## MgCoTi2O6 in R3
PBE results
enthalpy of formation: -2.51 eV atom⁻¹

## rhombohedral Ba₂N in R3̄m, (112̄0) facet, t_film = 3.9 Å
r2SCAN results
E_vac − E_F: 1.69 eV

## InGaAsSb in R3m, (11-20) surface, 8.8 Å film
PBEsol+D3(BJ) results
remark: doubtful: it includes the strain energy of another functional's geometry
specific surface energy: 0.75 J/m^2

## tetragonal Nb₂HfO₆ in P4₂/mnm, (001) facet, t_film = 17.9 Å
HSE06 results
remark: doubtful: the cells may differ in a second way, such as a distortion that only some of them made, so their differences needn't come from the stated change
calculated lowest direct bandgap: 1.513 eV

## ScAlAs2 in R-3m, S substituting for As, 25% S
rSCAN results
mean density of states in a window of roughly ±0.4 eV centred on E_F: 0.352 states/eV per atom

## rhombohedral Li₂AgIn₂ in R3m, neutral Li on the In site (next to 4 Ag, 3 In and 7 Li), 35-atom supercell, elemental reference states
revTPSS results
remark: doubtful: it includes the strain energy of another functional's geometry
E_form: -0.20 eV

## monoclinic Na₂LiCo₃O₆ in C2/m, (100) facet, t_film = 6.3 Å
LDA+U results
remark: doubtful: it includes the strain energy of another functional's geometry
specific surface energy: 1.30 J/m^2

## Sn4Se5S3 in Cm, sheet, 3 layers
HSE06@PBE results
calculated lowest direct bandgap: 1.512 eV

## Ag9Ga2Sn in P-3, neutral Sn-on-Ga antisite, 36-atom cell, from the pure elements
PBEsol results
E_form: 0.04 eV

## B20 MnSi, (001) facet, t_film = 9.0 Å
LDA results
remark: doubtful: it includes the strain energy of another functional's geometry
specific surface energy: 2.52 J/m^2

## rhombohedral AuInTe₂ in R3m, (112̄0) facet, t_film = 6.9 Å
PET-OMAD-S (machine-learned potential) results
specific surface energy: 0.21 J/m^2

## Mn₂AlB₂ MAB phase in Cmmm
PBEsol results
mean density of states in a window of roughly ±0.2 eV centred on E_F: 0.533 states/eV per atom
spin polarization near the Fermi level: 21.84 %
largest on-site spin moment: 0.350 μB
experiment: ordered moment 0.71 μB (for Mn, 1.6 K, neutron powder diffraction)

## hexagonal HfMoN₂ in P6̄m2, (112̄0) facet, t_film = 8.9 Å
PBEsol results
specific surface energy: 1.66 J/m^2

## face-centered cubic Li
LAK results
mean density of states in a window of roughly ±0.4 eV centred on E_F: 0.445 states/eV per atom
unscreened plasma energy averaged over polarisation directions: 7.017 eV
directionally averaged resistivity–mean free path product: 9.589 10⁻¹⁶ Ω m²
experiment: Li (Im-3m): plasma energy 6.4 eV (Drude fit to optical data)

## Cs2HF in R-3m
PBEsol results
enthalpy of formation: -1.43 eV atom⁻¹

## orthorhombic CdSb in Pbca, (010) facet, t_film = 8.2 Å
LDA results
CBM depth below vacuum: 4.11 eV